1. LiTaO3 (lithium tantalate) (C2/m): GGA-PBE volume 12 Å³ per atom [expt.: LiTaO3 (R3c): volume 10.56 Å³/atom (diffraction)]